crystal	space group	system	functional	remark	result	experimental value
C2 Hf8 N3(110) surface	#12	11.0 Å film	TM	-	DOS within ~0.2 eV of EF 0.640 states/eV per atom	-
MgCu4P2	P42/mnm	(001) surface, 5.6 Å film	DFT (PBEsol)	-	DOS within ~0.2 eV of EF 0.291 states/eV per atom	-
LiCa2RuO6	P21/c	neutral Ru-on-Li antisite, 40-atom cell	r2SCAN+rVV10	-	DOS within ~0.4 eV of EF 0.252 states/eV per atom; DOS spin polarization near EF 94.61 %; net μ_spin per cell 11 μ_B; maximum atom-resolved spin moment 1.661 μ_B	-
β-lithium iron phosphate	-	gallium at the iron position (GaFe), 1 in 4	PBEsol+DMFT	-	largest screened d-shell local moment in the paramagnetic phase 3.893 μ_B; maximum short-time (τ = 0) d-shell moment 3.909 μ_B	-
Fe1 Mn2 Ni2 Pt1(110) surface	#99	7.7 Å film	DFT (PBEsol)	-	net spin moment 2.0 Bohr magnetons per atom	-
MoCrC	P3m1	neutral Cr-on-Mo antisite, 27-atom cell, from the pure elements	DFT (r2SCAN)	-	defect formation energy 0.4 eV	-
In3GaP4	Pm	-	RS-DDH	-	calculated largest gap near EF 1.304 eV; calculated E_gap (HOMO-LUMO) 1.304 eV	In0.75Ga0.25P (P63mc): band gap = 1.6 eV (nanostructure, 10 K, photoluminescence assigned to band-to-band emission)
In1 Ta3	#123	-	r2SCAN+rVV10+SOC	-	volume per atom 18 Å3/atom	-
ordered Ta2.5Nb0.5Rh	#115	neutral vacancy on the tantalum sublattice (VTa) (site 2 of 2), 32-atom cell	DFT (PBEsol)	-	DOS within ~0.4 eV of EF 0.766 states/eV per atom	-
Nb2 Ta1 W8(110) surface	#12	9.3 Å film	DFT (r2SCAN)	-	work function φ 3.9 eV	-
Ag1 Al2 Cu4	-	film, in (100) orientation,, about 8 Å thick (on the ordered crystal's own axes), with Ni for the outermost Ag	DFT (PBEsol)	-	calculated E_gap 0.0 eV	-
Cu1 O2 Sr1	#65	-	GAM	-	volume per atom 14 Å3/atom	-
Nb4W5Mo	P4/mmm	(110) surface, 9.0 Å film	DFT (PBEsol)	-	specific surface energy 3.1 J m-2	-
Ga1 Se1 Zr1	#129	iodine at the selenium position (ISe), 1 in 8	DFT (r2SCAN)	-	cell length a 3.704 Å; lattice parameter c 8.661 Å; average bond length at the dopant site (5 nearest neighbors) 2.935 Å; relative change in mean atomic volume 2.134 %	-
Ba2 Sn1 Te3(11-20) surface	#164	4.8 Å film	HISS+SOC	-	valence band maximum below the vacuum level 4.5 eV	-
U2Ir2Tl	P4/mbm	-	DFT (r2SCAN)	-	net spin moment 0.8 Bohr magnetons per atom	-
NbCr4Ga	F-43m	Sn substituting for Ga, 1 in 4	AM05	-	DOS within ~0.4 eV of EF 0.636 states/eV per atom	-
NaYSSe	R3m	-	DFT (PBEsol)	-	C13 23.79 GPa; C33 63.00 GPa; C44 24.73 GPa; VRH Poisson's ratio 0.234; aggregate compressional wave velocity VP 4.596 km/s; polycrystalline transverse sound velocity 2.708 km/s	-
Al2 Ti1 V1	#123	-	TM	-	DOS within ~0.4 eV of EF 0.761 states/eV per atom	-
ordered LaPt2Ge0.5Si1.5	#115	neutral vacancy on the silicon sublattice (VSi) (5-fold site), 30-atom cell, from the pure elements	hybrid DFT (HSE06)	doubtful: it includes the strain energy of another functional's geometry	defect formation energy 2.6 eV	-
C3 N5 Nb8	#38	boron at the carbon position (BC) (site 2 of 3), 1 in 6	hybrid DFT (HSE06)	-	ΔE_sub 1.5 eV	-
Ge4 La3 Pd1 Pt1	#8	-	MS2	doubtful: it includes the strain energy of another functional's geometry	formation energy from the elements -1.0 eV atom⁻¹	-
Al1 Cu1 Pd2(100) surface	#139	12.0 Å film	vdW-DF2	doubtful	DOS within ~0.2 eV of EF 0.312 states/eV per atom	-
Au1 Ga1 Ti1 Zn1	#2	-	DFT (r2SCAN)	-	volume per atom 16 Å3/atom	-